Simulation summary

Experimentally, MgAgSb (I-4c2) has a volume of 22.27 Å³/atom (diffraction). revTPSS gives γ-MgAgSb an average volume per atom of 22.8 Å³/atom. revPBE gives rhombohedral AlBNAs (R3m) (-1% biaxial strain in the (0001) plane) an average volume per atom of 12.6 Å³/atom. PET-OMAD-S (machine-learned potential) predicts that cubic YAg2Al (Fm-3m) has a longitudinal wave velocity of the polycrystalline aggregate of 3.885 km s⁻¹, a transverse wave speed cT in a polycrystalline solid of 1.517 km s⁻¹ and a θD from elastic constants of 191.5 K. PBEsol predicts that ScAlN2 (P-4m2) (on the lattice of GaAlN2) (remark: without LO-TO splitting) has a maximum zone-center phonon frequency (no LO-TO splitting) of 738 cm-1. MACE-MPA-0 (machine-learned potential) gives cubic WNbMo2 (Fm-3m) a formation enthalpy of -0.10 eV atom⁻¹. MACE-MPA-0 (machine-learned potential) predicts that gamma-TiAl (at 5 GPa) has a lowest zone-center optical phonon frequency (negative if imaginary) of 244.8 cm-1. r2SCAN gives trigonal Pt2In3 (P-3m1) a ρλ along the c-axis of 28.74 10⁻¹⁶ Ω m². PBEsol on HSE06 bands with spin–orbit coupling gives rhombohedral Al4C3 a spherically averaged electron mobility μn (300 K) of 250.2 cm²/(V s), an in-plane (basal) electron mobility at 300 K of 311.4 cm²/(V s), a μe along c at 300 K of 127.7 cm²/(V s), an average electron mobility μe parallel to the strain plane at 300 K of 311.4 cm²/(V s), a μe at 300 K (⊥ strained plane) of 127.7 cm²/(V s) and a one-third of the trace of the hole mobility tensor at 300 K of 22.58 cm²/(V s). PBEsol predicts that tetragonal RuOsSi2 (P4/mmm) has an average volume per atom of 12.5 Å³/atom. PBEsol predicts that tetragonal TiAlN2 (P-4m2) has a θD from elastic constants of 697.2 K. r2SCAN gives tetragonal MoIrCo2 (P4/mmm) a magnetic moment per atom of 0.33 μB per atom. PBEsol predicts that MgZn2O3 (I-4m2) (+2% biaxial strain in the (100) plane, other dimensions held) has an energy relative to the unstrained structure of 8.363 meV atom⁻¹ and an average in-plane stress (tensile positive) of 5.718 GPa.